When Mo3Tl2As3 (space group P-6m2, No. 187) is calculated with a learned potential, at 300 K with vibrations, on a structure that the potential relaxed and DFT didn't, the vibrationally corrected equilibrium volume at 300 K (machine learning interatomic potential) is 22.80 Å3/atom.
We ran DFT (r2SCAN) on CaFeZnAs2 (space group P21/c, No. 14) and found that its effective mass of electrons is 1.20 m0.
When MgO (space group Pm-3m) is calculated with a calculation of effective masses (r2SCAN on HSE06's structure, without spin-orbit coupling), the lowest hole effective mass in any crystal direction is 1.12 m0, the effective hole mass mh* along the direction of largest mass is 1.12 m0, the splitting between the top two valence bands at the VBM is 3.00 eV, the closest approach in energy of the next band to the lowest conduction band in the vicinity of the CBM is 5.00 eV and the minimum splitting between the top two valence bands near the VBM is 3.00 eV.
We ran DFT-PBEsol on CsCo4P3 (space group P4mm, No. 99) and found that its density is 6.02 g/cc and its density of states at the Fermi level is 0.49 per eV per atom.
We ran DFT-PBEsol on Pt2GaAl2 (space group P-3m1, No. 164) and found that its intrinsic resistivity at 300 K is 7.9 μΩ cm.
We ran r2SCAN+rVV10 on KAuBr3 (space group C2/m, No. 12) and found that its calculated Kane parameter Ep for the transition across the lowest direct bandgap is 2.15 eV.
When Ba3In2WO9 (space group P-3m1) is calculated with r2SCAN, of the electrons alone, at long wavelengths, the real part of the refractive index is 2.120 and the optical anisotropy Δn is 0.008.
We ran PBEsol, on the structure from r2SCAN+rVV10, of the electrons alone, at long wavelengths on PdSiSe (space group P213) and found that its PBEsol refractive index is 5.384 and its PBEsol birefringence is 0.000.
We ran DFT (r2SCAN) on LiNiSb (space group F-43m) and found that its ΔEf is -0.36 eV atom⁻¹.
When AgAl5S8 (space group F-43m, No. 216) is calculated with DFT (r2SCAN), the magnetization M is 0.00 μB/atom.
We ran DFT (r2SCAN) on PdSe2 (space group Pnnm, No. 58) and found that its ΔEf is -0.28 eV atom⁻¹.
We ran r2SCAN+rVV10 on Ba2RhH4 (space group I4/mmm, No. 139) (remark: the magnetic order is undecided) and found that its maximum local magnetic moment is 0.02 μB, its saturation magnetization is 0.03 T and its absolute value of the spin polarization at EF is 39 %.
When NaCaYSe3 (space group Imm2, No. 44) is calculated with r2SCAN+rVV10, the V/N is 25.1 Å3/atom.
When the (110) surface plane of TiAu2Cd (space group Fm-3m, No. 225) is calculated with DFT-PBEsol, the surface energy per unit area is 1.32 J/m2.
When CsTlC4O4 (space group Cm) is calculated with HSE06, on the structure from r2SCAN, the high-frequency dielectric constant (HSE06) is 3.07.
When Ho2MgZrAs4 (space group P4/mmm, No. 123) is calculated with PBEsol, Reuss's bound at 300 K, the Reuss-averaged bulk modulus at 300 K (PBEsol) is 85.1 GPa.
We ran perturbation theory for the dielectric response (r2SCAN) on NaCaP (space group P-62m) and found that its electronic dielectric constant used for the polaron calculation is 6.92.
When 2H-CdI2 is calculated with optB86b-vdW, the V/N is 35.8 Å3/atom. In the lab, CdI2 (P3m1) shows a volume of 35.45 Å³/atom (diffraction).
We ran DFT (r2SCAN) on Ni3InC (space group Pm-3m) and found that its V/N is 11.3 Å3/atom.
When BaLu2S4 (space group P2/m) is calculated with DFT (r2SCAN), the ΔEf is -2.37 eV atom⁻¹.
We ran r2SCAN+rVV10 with independent particles and HSE06's gap, at long wavelengths on WOBr4 (space group I4, No. 79) and found that its Δn(ω→0) in the IPA is 0.498 and its long-wavelength refractive index (IPA) is 2.65.
We ran PBE0 on RbAlSi2O6 (space group P21, No. 4) and found that its Eg (PBE0) is 7.06 eV.
We ran r2SCANh on Cs2CuHCl6 (space group I4/mmm) and found that its calculated energy gap is 1.74 eV.
When YbZn5 (space group P6/mmm, No. 191) is calculated with DFT-PBEsol, the V/N is 16.3 Å3/atom.
We ran DFT (r2SCAN) on GaF (space group P4/nmm, No. 129) and found that its ΔEf is -1.63 eV atom⁻¹.
When LiRhH (space group P4/mmm, No. 123) is calculated with DFT (r2SCAN), the V/N is 9.2 Å3/atom.
When Er3AuGeS7 (space group P63, No. 173) is calculated with DFT-PBEsol, the largest e33 over all crystal orientations is 1.40 C m⁻², the highest longitudinal piezoelectric charge constant is 22.9 pC/N, the highest longitudinal piezoelectric g constant is 113.3 mV m/N, the highest piezoelectric charge constant in shear is 26.4 pC/N, the piezoelectric d coefficient for hydrostatic loading is 4.7 pC/N and the maximum thickness-mode coupling k_t² for longitudinal bulk acoustic waves is 10.1 %.
When NaGaSe2 (space group I-42d, No. 122) is calculated with DFT (r2SCAN), the calculated direct band gap is 2.40 eV.
We ran r2SCAN+rVV10 on MgSc2S4 (space group P2/m, No. 10) and found that its magnetization M is 0.00 μB/atom.
When In2Pb4Sn (space group R-3m) is calculated with r2SCAN+rVV10, the calculated energy gap is 0.00 eV.
We ran PBEsol, from the optical spectrum on ScAl2B6 (space group P6/mmm) (wavelength: 555, thickness: 10) and found that its ħω_p (Drude) is 5.76 eV.
When SiS4 (space group I-42d, No. 122) is calculated with r2SCAN+rVV10, the magnetization M is 0.00 μB/atom.